Simulation summary

Calculations on AgCuV2O4 [Cm, No. 8] with PBE+U yield a magnetic moment of 0.50 μB per atom.
With hybrid DFT (HSE06), we obtain for CsKMnF4 [I4mm] (on the lattice of RbKMnF4) a magnetic moment of 0.71 μB per atom.
With DFT (r2SCAN), we obtain for Cs2InFeF6 [Fm-3m, No. 225] a magnetic moment of 0.00 μB per atom.
With DFT (PBE), we obtain for CuO2 (copper peroxide) [Fd-3m, No. 227] (at 2 GPa) a magnetic moment of 0.33 μB per atom.
Calculations on FeCoPtNi [Pmmm, No. 47] with DFT (PBEsol) yield a magnetic moment of 1.41 μB per atom. In experiments on Fe0.25Co0.25Ni0.25Pt0.25 (alloy, Fm-3m), the saturation moment per atom is 1.464 μB (magnetization isotherm at 50 K).
Calculations on TiNbO4 [I-4m2, No. 119] (+1.12% shear, axes [100] and [001]) with DFT (PBEsol) yield a magnetic moment of 0.09 μB per atom.
Calculations on Mn2Sb2Te5 [P-3m1, No. 164] (+4.5% shear, axes [1-100] and [0001]) with rev-vdW-DF2 yield a magnetic moment of 1.07 μB per atom.
With revPBE, we obtain for VFe [Pm-3m, No. 221] (-0.5% biaxial strain parallel to (001)) a magnetic moment of 0.40 μB per atom. When unstrained VFe (CuZn type, Pm-3m) is measured, the saturation moment per atom is 0.49 μB (0 K, ordered state).
Calculations on Fe2Se3O9 [P6_3/m, No. 176] with HSEsol (remark: not the ground state) yield a magnetic moment of 0.71 μB per atom.
With WC, we obtain for Ni2Cu3Al [Pm] (+2.4% biaxial strain in the (001) plane) a magnetic moment of 0.09 μB per atom.
With DFT-LDA, we obtain for VCl3 [R-3] (at 2 GPa) a magnetic moment of 0.50 μB per atom.
With PW91, we obtain for NaCrSe2 [R-3m, No. 166] a magnetic moment of 0.75 μB per atom. In the lab, NaCrSe2 (R-3m) shows a saturation moment per atom of 0.75 μB (single crystal, in a saturating field, 2 K, SQUID magnetometry).
With BLYP, we obtain for trirutile Ta2VO6 (FM) a magnetic moment of 0.32 μB per atom.
Calculations on Ca2Ti2MnO8 [C2/m, No. 12] (+2% biaxial strain parallel to (001)) with optB86b-vdW yield a magnetic moment of 0.23 μB per atom.
With DFT (PBE), we obtain for TiTa2Co3 [P-3] a magnetic moment of 0.02 μB per atom.
With DFT (PBEsol), we obtain for Mg3MnO4 [C2/m, No. 12] (under uniaxial strain of +1.5% in the [001] direction, other dimensions fixed) a magnetic moment of 0.00 μB per atom.
With DFT (PBE), we obtain for La2NiO4 [Fmmm, No. 69] (+1.5% shear, axes [110] and [001]) a magnetic moment of 0.00 μB per atom.
With DFT (PBEsol), we obtain for CaCu5-type lanthanum pentanickel a magnetic moment of 0.18 μB per atom.
With PBE+D3(BJ), we obtain for TiMo2ReS8 [P3m1] a magnetic moment of 0.05 μB per atom.
With DFT (r2SCAN), we obtain for Na3Li5CrO6 [P6_3cm, No. 185] a magnetic moment of 0.13 μB per atom.
With DFT (PBE), we obtain for Cr2As [P4/nmm, No. 129] (-2% biaxial strain parallel to (001)) a magnetic moment of 0.00 μB per atom.
With DFT (PBE), we obtain for NiPt6Ga [P4/mmm, No. 123] a magnetic moment of 0.00 μB per atom.
Calculations on Nb2TiCrN4 [P2/m, No. 10] with DFT (PBE) yield a magnetic moment of 0.00 μB per atom.
Calculations on Co7Cu [C2/m] with vdW-DF-C09 yield a magnetic moment of 1.40 μB per atom.